Benchmark for NdGaO3 (Pnma)

### Static dielectric constant
| source | value | notes |
|---|---|---|
| r²SCAN | 20.2 | calculated |
| r2SCANh | 19.7 | calculated |
| expt. | 23 | 300 K, at 10 GHz |

### Band gap
| source | value | notes |
|---|---|---|
| PBE0 | 6.16 eV | calculated |
| LAK | 2.31 eV | calculated |
| GGA-PBEsol | 0.36 eV | calculated |
| expt. | 3.8 eV | single crystal |

### Shear modulus
| source | value | notes |
|---|---|---|
| r²SCAN | 90 GPa | calculated |
| expt. | 92.4 GPa | 77 K, ultrasonic elastic constants |

### Lattice thermal conductivity at 300 K
| source | value | notes |
|---|---|---|
| Boltzmann equation in the hybrid HSE06 | 6.29 W/(m K) | calculated |
| r²SCAN | 6.4 W/(m K) | calculated |
| expt. | 5.9 W/(m K) | thermal conductivity, 295 K, dc heated bar |

### Electronic dielectric constant
| source | value | notes |
|---|---|---|
| HSE06, on the structure from r2SCAN | 4.24 | calculated |
| r²SCAN | 4.46 | calculated |
| r2SCANh | 4.27 | calculated |
| HSE | 4.24 | calculated |
| r2SCAN shifted to the HSE06 gap | 4.13 | calculated |
| expt. | 4.41 | along c, 295 K, infrared generalized ellipsometry |
| expt. | 4.08 | along b, 295 K, infrared generalized ellipsometry |
| expt. | 4.26 | along c, polarized infrared reflectance |
| expt. | 4.04 | along a, polarized infrared reflectance |

### Debye temperature
| source | value | notes |
|---|---|---|
| r²SCAN | 506 K | calculated |
| r2SCAN+D3 | 511 K | calculated |
| r2SCAN0 | 530 K | calculated |
| HSE | 507 K | calculated |
| DFT-LDA | 497 K | calculated |
| optB88-vdW | 477 K | calculated |
| revTPSS | 487 K | calculated |
| GGA-PBE | 468 K | calculated |
| r2SCAN+rVV10 | 511 K | calculated |
| PBE+D3 | 479 K | calculated |
| PBE0 | 508 K | calculated |
| GGA-PBEsol | 485 K | calculated |
| MS2 | 490 K | calculated |
| revPBE+D3 | 479 K | calculated |
| expt. | 514.2 K | 77 K, from elastic constants, ultrasonic elastic constants |

### Density
| source | value | notes |
|---|---|---|
| HSE | 7.53 g/cm³ | calculated |
| r2SCANh | 7.58 g/cm³ | calculated |
| GGA-PBEsol | 7.621 g/cm³ | calculated |
| r²SCAN | 7.52 g/cm³ | calculated |
| expt. | 7.57 g/cm³ | orthorhombic, single crystal |
| expt. | 7.561 g/cm³ | perovskite, from unit-cell volume |

### Bulk modulus
| source | value | notes |
|---|---|---|
| r²SCAN | 187 GPa | calculated |
| expt. | 177 GPa | isothermal equation of state from diffraction to 8.1 GPa |
| expt. | 190 GPa | 77 K, ultrasonic elastic constants |

### Volume
| source | value | notes |
|---|---|---|
| B3LYP | 11.93 Å³/atom | calculated |
| AM05 | 11.56 Å³/atom | calculated |
| HSE | 11.55 Å³/atom | calculated |
| r2SCAN+rVV10 | 11.46 Å³/atom | calculated |
| GGA-PBE | 11.99 Å³/atom | calculated |
| PBE0 | 11.55 Å³/atom | calculated |
| MACE-MPA-0 (machine-learned potential) | 11.96 Å³/atom | calculated |
| optB88-vdW | 11.87 Å³/atom | calculated |
| r²SCAN | 11.57 Å³/atom | calculated |
| DFT-LDA | 11.18 Å³/atom | calculated |
| GGA-PBEsol | 11.42 Å³/atom | calculated |
| RPBE | 12.33 Å³/atom | calculated |
| r2SCAN+D4 | 11.48 Å³/atom | calculated |
| revPBE | 12.23 Å³/atom | calculated |
| expt. | 11.44 Å³/atom | diffraction |